DFT results

At the RPBE level, δ-hafnium nitride shows a V/N of 12.0 Å3/atom. In experiments on it, the volume is 11.53 Å³/atom (diffraction). According to rigid-ion Morse (force field), Si₂GeO₆ (space group C2) (biaxial ε_∥ = -0.8%, (010) plane) has a V/N of 13.5 Å3/atom. At the PBEsol level, Fe₆CoPt (space group P4/mmm) (biaxial ε_∥ = +0.5%, (001) plane) shows a V/N of 11.8 Å3/atom. According to PBE, SrTl (space group Pm-3m) has a V/N of 35.2 Å3/atom. In experiments on it, the volume is 32.58 Å³/atom (diffraction). According to PET-OMat-S+D3(BJ) (machine-learned potential), HgZnTe₂ (space group P-4m2) (-1.5% axial strain in the [110] direction) has a V/N of 31.4 Å3/atom. According to PBEsol, W₃Mn₃Pt₂ (space group P-6m2) (biaxial ε_∥ = +1.5%, (11-20) plane) has a V/N of 14.0 Å3/atom. According to PBE, purple plague (AuAl₂) (-0.75% axial strain in the [001] direction) has a V/N of 18.6 Å3/atom. When unstrained AuAl2 (Fm-3m) is measured, the volume is 18.00 Å³/atom (diffraction). At the Tersoff (force field) level, Ge₂Si₃ (space group R3m) (biaxial ε_∥ = -2.4%, (0001) plane) shows a V/N of 20.3 Å3/atom. At the PBE level, Cd₃ZnSe₄ (space group P3m1) (biaxial ε_∥ = -0.75%, (0001) plane) shows a V/N of 27.7 Å3/atom. At the PET-OMat-S (machine-learned potential) level, hexagonal dinickel silicide (10 GPa) shows a V/N of 10.5 Å3/atom. In the lab, Ni2Si (P63/mmc) at ambient pressure shows a volume of 10.22 Å³/atom (diffraction). According to vdW-DF-cx, HfGeSi2O8 (space group Imm2) (at 20 GPa) has a V/N of 8.8 Å3/atom. According to PET-OMat-S+D3(BJ) (machine-learned potential), strontium zirconate (space group Imma) (biaxial ε_∥ = -0.8%, (001) plane) has a V/N of 13.8 Å3/atom. Measurements on unstrained SrZrO3 (Pnma) find a volume of 13.79 Å³/atom (diffraction). At the MACE-MPA-0 (machine-learned potential) level, GaVS4 (space group Cmmm) (at 3 GPa) shows a V/N of 18.0 Å3/atom. According to r2SCAN+rVV10, simple cubic bismuth (space group Pm-3m) (2 GPa) has a V/N of 32.9 Å3/atom. In the lab, Bi (R-3m) at ambient pressure shows a volume of 35.07 Å³/atom (78 K, diffraction). At the PBE level, Ti₃Nb (space group Imm2) shows a V/N of 17.5 Å3/atom. At the PBE level, CaPd₂Ge₂ (space group I4/mmm) shows a V/N of 19.3 Å3/atom.